DFT results

Task: estimate the r2SCAN meta-GGA result for delafossite CuInO2 (space group R-3m).
Answer: volume 13.7 Å³ per atom
As measured, CuInO2 (R-3m) has a volume of 13.60 Å³/atom (diffraction).

Q: What does DFT (PBEsol) give for a neutral Ni-on-Sc antisite in ScNi2 (space group Fd-3m) (24-atom cell)?
A: The mean outward shift of the defect site's first shell of neighbours is -0.055 Å and the largest shift of a host atom is 0.249 Å.

Task: estimate the DFT (PBE) result for molybdenum cobalt silicide (MoCoSi) (space group F-43m) (remark: doubtful).
Answer: density of states within about 0.4 eV of the Fermi level 1.030 states/eV per atom and spin polarisation near the Fermi level 36.45 %

Task: estimate the DFT (PBEsol) result for Au (space group Fm-3m).
Answer: lattice constant a 4.076 Å
Experiment gives it a = 4.08 Å (fcc).

Task: estimate the DFT (PBE) result for the (100) Th2S3-type titanium sesquioxide surface (space group Pnma) (film 15.8 angstroms in thickness).
Answer: mean distance to the nearest neighbour 2.013 Å, distance between the film's outermost nuclei 16.21 Å and shortest distance between two atoms 1.852 Å

Task: estimate the SCAN result for intermetallic Li2Pd4ZnSn (space group R-3m).
Answer: density of states within about 0.4 eV of the Fermi level 0.351 states/eV per atom

Task: estimate the RPBE result for Se_{Br} in ordered LiCl0.75Br0.25 (space group Cmmm) (site fraction 1/4) (remark: doubtful).
Answer: net spin moment of the cell 0.332 μB and largest spin moment on one atom 0.151 μB

Task: estimate the DFT-LDA result for neutral Li_{i} in niobium tungsten sulfide (NbW3S8) (space group Pmm2) (pure-element reservoirs, 24-atom supercell) (remark: doubtful: it includes the strain energy of another functional's geometry).
Answer: formation energy -2.05 eV

Q: What does DFT-LDA give for a neutral Al vacancy (site 3 of 5) in WMoAl10 (space group P312) (36-atom cell, from the pure elements) (remark: doubtful: it includes the strain energy of another functional's geometry)?
A: The formation energy is 2.25 eV.

Q: What does DFT (PBEsol) give for lanthanum scandium sulfide (La2ScS3) (space group Immm)?
A: The mean distance from Sc to its 6 nearest neighbours is 2.699 Å.

Task: estimate the DFT (PBEsol) result for Pb_{Ga} in AlAs3Ga2In3P3 (space group Cm) (site fraction 1/8).
Answer: calculated gap between filled and empty levels 0.000 eV

Q: What does DFT (PBEsol) give for the (110) chalcopyrite copper indium disulfide surface (space group I-42d) (film 5.8 angstroms in thickness)?
A: The ionization potential is 5.21 eV.
Experiment gives CuInS2 (I-42d) an ionisation energy of 5.05 eV.